Within DFT-r2SCAN, ThNi3Pt2 in #65 is found to have a largest atomic moment of 0.54 μB, a magnetisation of 0.16 T, a size of the spin polarisation at Fermi level of 44 % and a lead of parallel spins over the best other order of 16.1 meV per magnetic atom. Within DFT-PBE, Th2OsTe in P63/mmc is found to have a formation energy of -0.83 eV/atom. Within rev-vdW-DF2, RhTa2S6 in #12 is found to have a volume of 19.1 Å³/atom. Within r2SCAN+rVV10, CuAlCl4 in #82 is found to have a volume of 23.3 Å³/atom. In experiments on CuAlCl4 (Pna21), the volume is 25.06 Å³/atom (293 K, diffraction). V2B2As in R-3m was studied in DFT-PBE, where its calculated band gap equals 0.00 eV. Within r2SCAN+rVV10, CsHoF4 in #12 is found to have a formation energy of -4.02 eV/atom. Within DFT-r2SCAN, LiBO2 in C222 is found to have a density of 2.94 g/cm³, an energy above competing phases of 84 meV/atom and a cohesive energy of 5.84 eV/atom. In the lab, LiBO2 (phase not stated) shows a density of 2.18 g/cm³ (298 K, monoclinic). NiWO4 in #109 was studied in r2SCAN+U, where its formation energy equals -1.88 eV/atom. When NiWO4 (P2/c) is measured, the formation enthalpy is -270.9 kcal/mol (298 K). VRh in #65 was studied in DFT-r2SCAN, where its formation energy equals -0.44 eV/atom. AgRuF6 in #132 was studied in r2SCAN+rVV10, where its calculated least direct gap equals 1.16 eV. RbAgBr3 in #139 was studied in HSEsol, where its formation energy equals -0.95 eV/atom. Within DFT (LDA), La2AlGe2 in #63 is found to have a density of 6.31 g/cm³ and a states at Fermi level of 0.69 per eV per atom. Fe2OBr4 in #12 was studied in r2SCAN+U+rVV10, where its volume equals 30.2 Å³/atom. Within r2SCAN+rVV10, VSbO3 in R-3 is found to have a volume of 14.7 Å³/atom. Mn2TlAsTe in #123 was studied in r2SCAN+rVV10, where its formation energy equals -0.40 eV/atom. Within HSEsol, ZnTiS2Cl2 in #164 is found to have a calculated least direct gap of 1.18 eV and a density of 3.26 g/cm³. Zr5MnGe3 in #189 was studied in DFT-r2SCAN, where its largest atomic moment equals 3.47 μB, its magnetisation equals 0.00 T and its size of the spin polarisation at Fermi level equals 0.0 %. Within DFT-r2SCAN, ScCo4Zn in #216 is found to have a volume of 12.9 Å³/atom. Within r2SCAN+U, K3MoF6 in #14 is found to have a density of 3.12 g/cm³ and an energy above competing phases of -39 meV/atom. In the lab, K3MoF6 ((NH4)3FeF6 type, Fm-3m) shows a density of 3.23 g/cm³. Within r2SCAN+rVV10, Ag2CaSiS4 in #121 is found to have a volume of 20.7 Å³/atom. Within DFT-r2SCAN, SrCdGe in #194 is found to have a density of 5.55 g/cm³, an energy above competing phases of -62 meV/atom, a cohesive energy of 2.82 eV/atom and a states at Fermi level of 0.04 per eV per atom. Within DFT-HSE06, cubic perovskite CsSnBr3 is found to have a calculated least direct gap of 0.68 eV. Within DFT-r2SCAN, W6Co16Si7 in Fm-3m is found to have a formation energy of -0.21 eV/atom. PtSnS in #29 was studied in vdW-DF3-opt2, where its calculated band gap equals 0.45 eV. Within DFT-PBE, EuAsTe in #62 is found to have a formation energy of -1.01 eV/atom. Ra2CoF6 in #139 was studied in r2SCAN+U, where its volume equals 16.0 Å³/atom. Within DFT-r2SCAN, quadruple perovskite EuCu3Fe4O12 is found to have a volume of 9.7 Å³/atom. As measured, it has a volume of 9.87 Å³/atom (300 K, diffraction). Within DFT-r2SCAN, Pd2InGa in #123 is found to have a formation energy of -0.57 eV/atom. SbTe2 in #12 was studied in r2SCAN+rVV10, where its energy above competing phases equals 38 meV/atom and its states at Fermi level equals 0.14 per eV per atom. Within DFT-PBEsol, CaCuO2 in Cmcm is found to have a largest atomic moment of 0.23 μB, a magnetisation of 0.00 T and a lead of parallel spins over the best other order of -4 meV per magnetic atom. When CaCuO2 (P4/mmm) is measured, the ordered moment is 0.51 μB (for Cu). Within DFT-r2SCAN, V4GeB4C in #160 is found to have a formation energy of -0.64 eV/atom. LiFeSe2 in Pc was studied in r2SCAN+rVV10, where its largest atomic moment equals 3.50 μB, its magnetisation equals 0.00 T and its lead of parallel spins over the best other order equals -249 meV per magnetic atom.